We ran PBE+D3(BJ) on S4TaW (Cm, monoclinic) and found that its mean density of states in a window of roughly ±0.2 eV centred on EF is 0.412 states/eV per atom.
We ran GLLB-SC on ordered W0.5Mo0.5SSe (P3m1, trigonal) (at 2 GPa) and found that its hole effective mass (harmonic mean over directions) is 0.760 m₀.
When Ba4O10PtTi2 (Cmce, orthorhombic) (+3% uniaxial strain along [010]) is calculated with HSE06, the computed lowest direct bandgap is 3.726 eV.
We ran PBEsol on AgAsS2 (R-3) (-2% biaxial strain in the (0001) plane) and found that its unit-cell edge length a is 13.47 Å, its c is 9.397 Å, its density is 5.000 g/cm^3, its nearest-neighbor distance averaged over all atoms is 2.335 Å, its minimum distance from Ag to its nearest neighbors is 2.547 Å and its maximum distance from Ag to its first-shell neighbors is 2.656 Å. Measurements on unstrained AgAsS2 (trechmannite, R-3) find a = 13.967, c = 9.135 Å (synthetic, hexagonal axes) and a density of 4.77 g/cm³ (synthetic, X-ray density).
When ordered TiTa0.5Nb0.5O4 (Pnc2, orthorhombic) is calculated with MACE-MPA-0 (machine-learned potential), the mean atomic volume is 11.3 Å³ per atom.
We ran MACE-MPA-0 (machine-learned potential) on ordered Hg0.5Zn0.5Se (P3m1, trigonal) (+1.6% biaxial strain in the (10-10) plane, other dimensions held) and found that its strain energy Es is 4.573 meV/atom and its ⟨σ∥⟩ (tension positive) is 1.627 GPa.
When Ba (Im-3m) is calculated with WC, the mean atomic volume is 58.1 Å³ per atom. When Ba (Im-3m) is measured, the volume is 63.44 Å³/atom (300 K, diffraction).
When BaMg2P2 (P-3m1, trigonal) (+2.25% biaxial strain in the (0001) plane, other dimensions held) is calculated with r2SCAN, the hole effective mass (harmonic mean over directions) is 0.370 m₀.
When 4H-SiC (P63mc) is calculated with HSE06+D3(BJ), the computed lowest direct bandgap is 4.422 eV. In the lab, SiC (3C, F-43m) shows a smallest direct gap of 6.0 eV (298 K).
We ran SevenNet-l3i5 (machine-learned potential) on CrHf3Mo2N6 (P3m1, trigonal) (remark: not the ground state) and found that its formation energy is -0.90 eV atom⁻¹.
We ran PBE on HfS4Sn (Pc, monoclinic) and found that its mean atomic volume is 21.3 Å³ per atom.
When Mg2TiGeO6 (R3) (+0.5% biaxial strain in the (0001) plane) is calculated with PBEsol, the unit-cell edge length a is 5.042 Å, the c is 13.72 Å, the density is 4.373 g/cm^3, the nearest-neighbor distance averaged over all atoms is 1.907 Å, the minimum distance from Ge to its nearest neighbors is 1.857 Å and the maximum distance from Ge to its first-shell neighbors is 1.996 Å.